DFT results

CdPSe3 (R-3), sheet, 2 layers / LDA / conduction band minimum below the vacuum level 4.80 eV
Janus SnSSe, isolated sheet, 2 layers / LDA (remark: doubtful) / conduction band minimum below the vacuum level 5.67 eV
HgCd2S2Se (P3m1), (11-20) facet, 6.3 Å film / HSEsol / conduction band minimum below the vacuum level 4.03 eV
calcium telluride, slab model of the (110) surface, about 9 Å thick, with Mg for the outermost Ca / PBEsol / conduction band minimum below the vacuum level 4.18 eV
ordered InSe0.5S0.5 (Cm), isolated sheet, 2 layers / LDA (remark: doubtful) / conduction band minimum below the vacuum level 4.75 eV
α-quartz silica (P3221), (0001) facet, 7.3 Å film / PBE / conduction band minimum below the vacuum level 4.71 eV; vs experiment: SiO2 (amorphous): electron affinity 0.9 eV (298 K)
In5P3Sb2 (R3m), (11-20) surface, 8.7 Å film / PBEsol / conduction band minimum below the vacuum level 3.92 eV
KSbS2 (C2/c), (001) facet, 11.9 Å film / PBE / conduction band minimum below the vacuum level 3.31 eV
ordered Si0.5Ge0.5 (Ama2), (010) facet, 11.1 Å film, hydrogen-capped / PBE / conduction band minimum below the vacuum level 3.67 eV
ordered Ga0.5Al0.5N (R3m), (11-20) facet, 6.3 Å film / PBEsol / conduction band minimum below the vacuum level 3.78 eV
MgHgZnS3 (P3m1), (11-20) facet, 6.0 Å film / revPBE / conduction band minimum below the vacuum level 3.76 eV
MgO (Fm-3m), (110) surface, 10.4 Å film / PBE / conduction band minimum below the vacuum level 2.50 eV; vs experiment: MgO (Fm-3m): electron affinity 1 eV
GeAsSe, isolated sheet / PBE+D3(BJ) / conduction band minimum below the vacuum level 3.77 eV
ordered Cd0.5Zn0.5Te (P3m1), (11-20) facet, 9.0 Å film / PBE / conduction band minimum below the vacuum level 3.69 eV
ordered Si0.5Sn0.5 (P3m1), (11-20) facet, 6.4 Å film, hydrogen-capped / LDA / conduction band minimum below the vacuum level 3.56 eV
indium monoselenide (R3m), isolated sheet, 1 layer / HSE06@PBE / conduction band minimum below the vacuum level 4.08 eV; vs experiment: InSe (layered, R3m): electron affinity 4.45 eV (few layers)
ordered In0.5Al0.5N (R3m), (11-20) facet, 10.0 Å film / HSE06@PBE / conduction band minimum below the vacuum level 4.17 eV
InGaPAs (R3m), (11-20) facet, 4.1 Å film / PBEsol / conduction band minimum below the vacuum level 3.49 eV
ZrSSe (P3m1), sheet, 1 layer / LDA (remark: doubtful) / conduction band minimum below the vacuum level 5.40 eV
β-zirconium nitride chloride, isolated sheet, 2 layers / r2SCAN / conduction band minimum below the vacuum level 4.75 eV
Mg6SiGe2 (Immm), (001) surface, 20.2 Å film / r2SCAN / conduction band minimum below the vacuum level 3.55 eV
PbSnSeTe (R3m), (11-20) facet, 6.6 Å film / PBE / conduction band minimum below the vacuum level 4.00 eV
AlBN2, isolated sheet / PBE+D3 / conduction band minimum below the vacuum level 1.96 eV
ZnGeBr6 (R3), isolated sheet, 2 layers / optB86b-vdW (remark: doubtful: the reference from which the result counts may be unsound) / conduction band minimum below the vacuum level 5.66 eV
WMoSe2Te2 (Pmn21), isolated sheet, 1 layer / PBE+D3(BJ) (remark: doubtful) / conduction band minimum below the vacuum level 4.48 eV
trirutile lithium hexafluorotitanate, (001) facet, 4.5 Å film / r2SCAN / conduction band minimum below the vacuum level 3.64 eV
zinc chloride (P42/nmc), isolated sheet, 2 layers / PBE+D3(BJ) / conduction band minimum below the vacuum level 3.62 eV
Ta2O5 (Cmmm), (010) surface, 19.7 Å film / PBE / conduction band minimum below the vacuum level 4.61 eV; vs experiment: Ta2O5 (phase not stated): electron affinity 3.3 eV
GeSb2Te4 (R3m), sheet, 2 layers / LAK (remark: doubtful) / conduction band minimum below the vacuum level 5.11 eV
HfZrO4 (I41/a), (110) surface, 5.4 Å film / PBEsol / conduction band minimum below the vacuum level 2.39 eV
CsCNO (Pnma), (100) facet, 3.9 Å film / HSE06@PBE / conduction band minimum below the vacuum level 1.15 eV
bismuth oxyselenide (I4/mmm), (101) facet, 11.0 Å film / LDA / conduction band minimum below the vacuum level 3.47 eV